Computed values

We ran PBEsol on LaScIn2O6 (space group R-3) and found that its calculated E_gap is 2.9 eV.

We ran HSE06+D3(BJ) on CTe2 (space group Pa-3) (at 1.5 GPa) and found that its calculated E_gap is 1.1 eV.

We ran PBEsol on NbCuO3 (space group C2/m) (-2% isotropic strain within the (001) plane) and found that its calculated E_gap is 1.2 eV. In experiments on unstrained NbCuO3 (C2/m), the optical gap is 2.0 eV (at an unstated temperature).

When VCa5O6 (space group C2/m) (-2% strain applied along the [010] axis) is calculated with HSE06 (remark: not the ground state), the calculated E_gap is 2.7 eV.

When InHg2AgS4 (space group I-42m) ([001] axis strained by +3%, remaining dimensions unchanged) is calculated with r²SCANh, the calculated E_gap is 0.8 eV.

We ran HSE06 on ordered Sr0.8Ba0.2O (space group I4/mmm) and found that its calculated E_gap is 3.7 eV.

We ran HSE06+D3(BJ) on MoSTe (space group Cm) (-1.5% strain applied along the [010] axis) and found that its calculated E_gap is 1.1 eV.

When Zn4Cd2Se4STe (space group P1) (same cell size and shape as Mg2Zn4Se4STe) is calculated with AM05, the calculated E_gap is 1.2 eV.